## CuCo (R-3m, no. 166)
GGA-PBEsol results
crystal density: 9.374 g/cm³
mean NN distance: 2.457 Å
unit cell dimension a: 2.457 Å
cell length c: 12.45 Å
mean distance between the copper site and the 12 closest atoms: 2.485 Å

## BaZrS3 (P6_3/mmc, no. 194)
GGA-PBE results
crystal density: 4.165 g/cm³
mean NN distance: 2.741 Å
unit cell dimension a: 6.918 Å
cell length c: 6.247 Å
mean distance between the sulfur site and the 2 closest atoms: 2.562 Å

## Ba2Ge (Pnma, no. 62)
GGA-PBE results
crystal density: 4.807 g/cm³
mean NN distance: 3.370 Å
unit cell dimension a: 8.566 Å
b-axis length: 5.473 Å
cell length c: 10.24 Å
mean distance between the germanium site and the 9 closest atoms: 3.617 Å
measured: a = 8.38, b = 5.48, c = 10.04 Å (diffraction, on the paper's own axes)

## LaSc2BO6 (R32, no. 155)
GGA-PBE results
crystal density: 4.546 g/cm³
mean NN distance: 1.804 Å
unit cell dimension a: 5.284 Å
cell length c: 15.21 Å
mean distance between the scandium site and the 3 closest atoms: 2.015 Å

## CdSnS2 (P4/nmm, no. 129), at 2 GPa
r²SCAN+rVV10 results
crystal density: 5.461 g/cm³
mean NN distance: 2.663 Å
mean distance between the cadmium site and the 4 closest atoms: 2.599 Å

## CSi3 (P-3m1, no. 164)
GGA-PBEsol results
crystal density: 2.748 g/cm³
mean NN distance: 2.020 Å
unit cell dimension a: 3.374 Å
cell length c: 11.80 Å
mean distance between the carbon site and the 4 closest atoms: 1.992 Å

## ScGaAlN3 (Imm2, no. 44)
GGA-PBE results
crystal density: 5.096 g/cm³
mean NN distance: 2.085 Å
unit cell dimension a: 3.026 Å
b-axis length: 4.379 Å
cell length c: 9.035 Å
mean distance between the scandium site and the 6 closest atoms: 2.198 Å

## InAl5P6 (P31m)
GGA-PBE results
crystal density: 2.783 g/cm³
mean NN distance: 2.395 Å
unit cell dimension a: 6.814 Å
cell length c: 6.463 Å
P-site bond distance averaged over the first neighbor shell: 2.409 Å

## MoSn2Se6 (C2/m, no. 12)
rev-vdW-DF2 results
crystal density: 6.135 g/cm³
mean NN distance: 2.622 Å
unit cell dimension a: 20.62 Å
b-axis length: 3.674 Å
cell length c: 5.771 Å
interaxial angle β in the conventional cell: 91.93 deg

## Ga2PCl (R-3m)
GGA-PBEsol results
crystal density: 4.403 g/cm³
mean NN distance: 2.606 Å
unit cell dimension a: 3.761 Å
cell length c: 19.01 Å
mean distance between the gallium site and the 6 closest atoms: 2.701 Å

## HfTiSi2O8 (I-4m2, no. 119)
GGA-PBE results
crystal density: 5.424 g/cm³
mean NN distance: 1.707 Å
unit cell dimension a: 6.495 Å
cell length c: 5.958 Å
mean distance between the titanium site and the 8 closest atoms: 2.135 Å

## In5PdSn2 (Pmm2, no. 25)
GGA-PBE results
crystal density: 7.603 g/cm³
mean NN distance: 2.996 Å
unit cell dimension a: 5.014 Å
cell length c: 4.530 Å
mean distance between the indium site and the 12 closest atoms: 3.322 Å